Calculated properties

| Formula | Symmetry | System | Functional | Result | experiment |
|---|---|---|---|---|---|
| ordered Sn$_{0.2}$Ge$_{0.8}$Te | Cm | - | HSE06 | theoretical smallest direct gap 0.74 eV | - |
| alpha-SnSe | Pnma | - | HSE06 | theoretical smallest direct gap 1.52 eV | smallest direct gap = 1.05 eV (orthorhombic layered Pmcn, 300 K, polarised white-light reflection/transmission) |
| Tl$_{3}$TeO$_{6}$ | R3 | - | HSE06 | theoretical smallest direct gap 0.95 eV; theoretical electronic band gap E$_{g}$ with SOC included 0.89 eV | - |
| CdZnSiSe$_{4}$ | P222 | - | r2SCANh | theoretical smallest direct gap 2.50 eV; crystallographic density D$_{x}$ 4.87 g/cc; energy above the lowest-energy combination of other phases 43 meV per atom | - |
| CuBS$_{2}$ | I$\bar{4}$2d | - | r2SCAN | theoretical smallest direct gap 1.95 eV | optical gap = 3.61 eV (at an unstated temperature, by diffuse reflectance, on a powder) |
| Li$_{3}$TaZn$_{2}$As$_{4}$ | P$\bar{4}$2m | spin polarization neglected | HSEsol | theoretical smallest direct gap 2.30 eV; crystallographic density D$_{x}$ 5.02 g/cc | - |
| RuP$_{4}$ | P4$_{1}$2$_{1}$2 | - | HSE06 | theoretical smallest direct gap 1.64 eV | RuP4 (r, CdP4 type, P21/c): band gap = 0.38 eV (powder, 300 to 500 K, thermal gap, twice the resistivity activation energy, resistivity vs temperature) |
| CdHfS$_{3}$ | R$\bar{3}$ | - | HSE06 | theoretical smallest direct gap 2.78 eV | - |
| (PH$_{4}$)Cl·3HF | P1 | - | HSE06 | theoretical smallest direct gap 6.25 eV | - |
| SrV$_{2}$O$_{6}$ | Pnma | - | HSE06 | theoretical smallest direct gap 4.35 eV; theoretical electronic band gap E$_{g}$ with SOC included 4.33 eV | - |
| HfZrO$_{2}$S$_{2}$ | P4mm | - | HSE06 | theoretical smallest direct gap 1.76 eV; crystallographic density D$_{x}$ 7.51 g/cc; energy above the lowest-energy combination of other phases 38 meV per atom | - |
| SrB2O4 | Pccn | - | r2SCAN0 | theoretical smallest direct gap 8.43 eV; crystallographic density D$_{x}$ 3.65 g/cc | - |
| ScOBr | Pnma | - | HSE06 | theoretical smallest direct gap 4.75 eV; theoretical electronic band gap E$_{g}$ with SOC included 4.73 eV | - |
| Li$_{4}$Ta$_{2}$O$_{7}$ | P$\bar{1}$ | - | HSE06 | theoretical smallest direct gap 5.59 eV; theoretical electronic band gap E$_{g}$ with SOC included 5.57 eV | - |
| MgAl$_{2}$Se$_{4}$ | R$\bar{3}$m | - | HSE06+D3 | theoretical smallest direct gap 2.26 eV; crystallographic density D$_{x}$ 4.08 g/cc; energy above the lowest-energy combination of other phases 43 meV per atom | - |
| ordered Cd$_{0.5}$Zn$_{0.5}$As$_{2}$ | F222 | - | HSE06 | theoretical smallest direct gap 1.57 eV; theoretical electronic band gap E$_{g}$ with SOC included 1.01 eV; crystallographic density D$_{x}$ 5.62 g/cc; energy above the lowest-energy combination of other phases 38 meV per atom | - |
| AgAlP$_{2}$S$_{6}$ | Pbca | - | HSE06+D3 | theoretical smallest direct gap 3.50 eV; crystallographic density D$_{x}$ 2.99 g/cc; energy above the lowest-energy combination of other phases 38 meV per atom | - |
| rhombohedral LuSb3O6 | R-3 | - | r2SCANh | theoretical smallest direct gap 3.77 eV; theoretical electronic band gap E$_{g}$ with SOC included 3.60 eV; crystallographic density D$_{x}$ 6.61 g/cc; energy above the lowest-energy combination of other phases 123 meV per atom | - |
| ordered ZnTe$_{0.25}$Se$_{0.75}$ | P$\bar{4}$3m | - | HSE06 | theoretical smallest direct gap 2.13 eV | - |
| Bi$_{8}$SiF$_{6}$ | P1 | - | HSE06 | theoretical smallest direct gap 0.81 eV | - |
| MoO$_{3}$ | R3c | - | r2SCAN+U | theoretical smallest direct gap 2.85 eV | MoO3 (orthorhombic alpha-MoO3, Pnma): smallest direct gap = 3.2 eV (nanostructure, diffuse reflectance spectroscopy) |
| BaCu$_{2}$GeSe$_{4}$ | P3$_{1}$21 | - | HSE06 | theoretical smallest direct gap 1.67 eV | band gap = 1.88 eV (powder) |
| Zn$_{2}$SnGeAs$_{4}$ | I$\bar{4}$ | - | HSE06 | theoretical smallest direct gap 0.88 eV | - |
| FeRuP$_{8}$ | P$\bar{1}$ | - | r2SCAN | theoretical smallest direct gap 0.89 eV | - |
| Ca9Hg11O20 | P-1 | - | r2SCAN0 | theoretical smallest direct gap 4.89 eV; crystallographic density D$_{x}$ 5.53 g/cc; energy above the lowest-energy combination of other phases 78 meV per atom | - |
| ordered Ga$_{0.5}$Al$_{0.5}$I$_{2}$ | C2/c | - | r2SCAN | theoretical smallest direct gap 3.03 eV | - |
| LiMoO2 | P-1 | - | HSE06 | theoretical smallest direct gap 2.08 eV; crystallographic density D$_{x}$ 6.15 g/cc; energy above the lowest-energy combination of other phases 5 meV per atom | - |
| ordered Cd$_{0.5}$Zn$_{0.5}$S$_{2}$ | P$\bar{4}$ | - | r2SCAN | theoretical smallest direct gap 2.27 eV | - |
| Tl$_{2}$CdO$_{2}$ | P$\bar{3}$m1 | - | HSE06 | theoretical smallest direct gap 2.00 eV | - |
| ScSe2 | Pnma | - | HSE06 | theoretical smallest direct gap 1.92 eV | - |
| CsKZn$_{2}$As$_{2}$ | P$\bar{3}$m1 | - | HSE06 | theoretical smallest direct gap 1.18 eV | - |
| WTe$_{3}$O$_{9}$ | P1 | - | r2SCAN+rVV10 | theoretical smallest direct gap 2.70 eV | - |